{"formula": "magnesium cyanamide", "sg": "R-3m", "xc": "SevenNet-0 (machine-learned potential)", "volume per atom [A^3/atom]": 11.2}
{"formula": "Na2Ag2Br3I", "sg": "P4/mmm", "xc": "HSE", "electron effective mass m* [mₑ]": 0.25}
{"formula": "Al6 N5 P1", "sg": "P31m", "xc": "EV93", "remark": "doubtful", "reciprocal of the direction-averaged inverse hole effective mass [mₑ]": 0.888}
{"formula": "ordered Cd0.5Hg0.25Zn0.25Se0.75S0.25", "sg": "Pmm2", "xc": "SevenNet-l3i5 (machine-learned potential)", "formation enthalpy [eV per atom]": -0.54}
{"formula": "Ti2Sn", "sg": "Cmmm", "xc": "GGA-PBEsol", "formation enthalpy [eV per atom]": -0.37}
{"formula": "Se2 V3", "sg": "I4/mmm", "xc": "HSE06+D3(BJ)", "volume per atom [A^3/atom]": 14.8}
{"formula": "Hg2 Se2 Te1 Zn1", "sg": "I-4m2", "xc": "GGA-PBEsol", "G_Hill [GPa]": 15.88, "E_VRH [GPa]": 43.18, "elastic stiffness c11 [GPa]": 78.74, "elastic stiffness c12 [GPa]": 31.46, "elastic stiffness c13 [GPa]": 44.68, "elastic stiffness c33 [GPa]": 63.52}
{"formula": "Eu2 O2 S1", "sg": "P-3m1", "xc": "MVS", "calculated VBM–CBM gap [eV]": 0.00}
{"formula": "As1 Mg1 Te1", "sg": "Pmn2_1", "xc": "r2SCAN+rVV10", "remark": "doubtful: it includes the strain energy of another functional's geometry", "formation enthalpy [eV per atom]": -0.39}
{"formula": "MoSSe", "sg": "Pnma", "xc": "LDA", "density of electronic states g(E) within roughly 0.4 eV on either side of the Fermi level [states/eV per atom]": 0.407}
{"formula": "Rh4ZnGe2", "sg": "P4/mmm", "xc": "r²SCAN", "lattice parameter a [Å]": 4.143, "lattice constant c [Å]": 5.831, "ρ_calc [g cm⁻³]": 10.32, "average nearest-neighbor distance [Å]": 2.526}
{"formula": "indium", "sg": "Im-3m", "xc": "r²SCAN", "volume per atom [A^3/atom]": 26.5, "measured": "In (I4/mmm): volume 25.49 Å³/atom (diffraction)"}